Task: estimate the vdW-DF-C09 result for the (001) surface of Ca₈PN₄ in F4̄3m, cubic (t_film = 5.2 Å) (remark: doubtful).
Answer: electron work function 0.85 eV

Q: What does vdW-DF-C09 give for NbMoS₂Se₂ in P6̄m2, hexagonal?
A: The density of states within about 0.4 eV of the Fermi energy is 0.469 states/eV per atom.

Q: What does GGA-PBEsol give for Hf3ZrTi4Mn4Ru4 in P-43m?
A: The density of states within about 0.4 eV of the Fermi energy is 0.847 states/eV per atom, the spin polarization P close to the Fermi level is -21.22 %, the maximum local spin moment is 0.408 μB, the magnetocrystalline anisotropy K per atom (K > 0 for an easy axis) is 0.000 meV/atom, the uniaxial magnetocrystalline anisotropy constant K_u (positive for easy axis) is 0.000 MJ/m³ and the orbital magnetic moment of the most magnetic element is 0.013 μB.

Q: What does HSE give for substitutional magnesium on the barium site in rock-salt BaO in Fm3̄m, cubic (1 of 16 replaced)?
A: The calculated widest DOS gap near the Fermi level E_F is 3.575 eV and the calculated ε(lowest unoccupied) − ε(highest occupied) is 3.575 eV.
Experiment gives undoped BaO (Fm-3m) a band gap of 4.2 eV (single crystal).

Task: estimate the BEEF-vdW result for LaY₂Fe₂Ni₇ in C2, monoclinic.
Answer: spin polarization P close to the Fermi level -45.49 % and maximum local spin moment 2.425 μB

Q: What does HSE give for the (0001) surface of BeO in P6₃/m, hexagonal (t_film = 5.5 Å)?
A: The calculated band gap E_g is 7.39 eV.
As measured, bulk BeO (wurtzite, P63mc) has a band gap of 10.6 eV.

Task: estimate the r2SCAN+SOC result for Ti₂SiN in P6₃/mmc, hexagonal.
Answer: density of states within about 0.4 eV of the Fermi energy 0.403 states/eV per atom

Q: What does HSE give for the (110) surface of HfTi₄N₅ in I4/mmm, tetragonal (t_film = 8.6 Å) (remark: doubtful: it includes the strain energy of another functional's geometry)?
A: The specific surface energy is 1.37 J/m2.

Q: What does PET-OMat-S (machine-learned potential) give for KRb₃CdP₂ in R3m, rhombohedral?
A: The cell volume per atom is 40.4 Å3/atom.

Q: What does r²SCAN give for substitutional tellurium on the phosphorus site in CdGeP₂ chalcopyrite (1 of 16 replaced)?
A: The length of lattice vector a is 5.797 Å, the unit-cell edge length c is 11.01 Å, the doped-site bond distance d_avg, averaged over the 4 nearest neighbours is 2.752 Å and the relative variation of the volume per atom is 2.827 %.

Q: What does GGA-PBEsol give for ScNi₄As₂ in P4₂/mnm, tetragonal?
A: The cell volume per atom is 13.0 Å3/atom.

Q: What does vdW-DF-C09 give for Fe₂Pt₃Al in Cmmm, orthorhombic?
A: The density of states within about 0.4 eV of the Fermi energy is 0.706 states/eV per atom, the spin polarization P close to the Fermi level is -54.73 % and the maximum local spin moment is 2.916 μB.

Task: estimate the GGA-PBEsol result for the (100) surface of Mg₂Zn₃Se₅ in I4̄m2, tetragonal (t_film = 6.1 Å).
Answer: specific surface energy 0.47 J/m2

Task: estimate the MACE-MPA-0 (machine-learned potential) result for a neutral N vacancy (next to 3 Ge) in Zr2Ge3SiN8 in Imm2 (28-atom cell, from the pure elements).
Answer: formation energy E_f 0.26 eV

Q: What does rSCAN give for Na6S2O9 in I4/mmm?
A: The calculated widest DOS gap near the Fermi level E_F is 3.664 eV and the calculated ε(lowest unoccupied) − ε(highest occupied) is 3.664 eV.

Task: estimate the r²SCAN result for Cu₄ZnCdGe₂S₄Te₄ in P1, triclinic.
Answer: mass density 5.434 g/cm3, mean nearest-neighbour (NN) spacing 2.382 Å, length of lattice vector a 6.894 Å, lattice parameter b 7.000 Å, unit-cell edge length c 8.123 Å and average distance between Cd and its 4 nearest neighbours 2.675 Å